DFT results

Crystal	Symmetry	Case	Theory	Remark	Result	lab value
SrAlGeH	No. 156	-	r2SCAN+rVV10	-	calculated band gap 0.89 eV	-
rock-salt SnSb	-	-	PBEsol	-	elastic Debye temperature 219.4 K	SnSb (rhombohedral, incommensurately modulated superlattice, R-3m): Debye temperature = 208 K (calorimetric, specific heat)
hexagonal diamond Si	-	-	GFN1-xTB (tight binding)	without LO-TO splitting	highest zone-center phonon frequency 439 cm⁻¹	highest zone-centre phonon = 516 cm⁻¹ (4-layer polytype, powder, Raman at room temperature)
B2 NiGa	Pm-3m	-	LDA	-	volume 11.5 Å³ per atom	volume = 12.09 Å³/atom (diffraction)
tetragonal HfH2	-	-	r2SCAN	-	volume 8.6 Å³ per atom	volume = 8.77 Å³/atom (diffraction)
rutile SnO2	-	+1% strain along the [001] axis, no transverse cell relaxation	PBEsol	-	mean distance to the nearest neighbour 2.070 Å; shortest distance from O to its first shell of neighbours 2.070 Å; longest distance from O to its first shell of neighbours 2.084 Å	-
fluorite CeO2	-	biaxial ε_∥ = +0.75%, (001) plane	HSE06	-	calculated smallest direct gap 3.584 eV	unstrained CeO2 (cubic fluorite, Fm-3m): smallest direct gap = 3.27 eV (powder, UV-vis absorption)
ordered Ta0.5Nb0.5N	No. 164	-	PBE	doubtful: it includes the strain energy of another functional's geometry	formation energy -1.17 eV per atom	-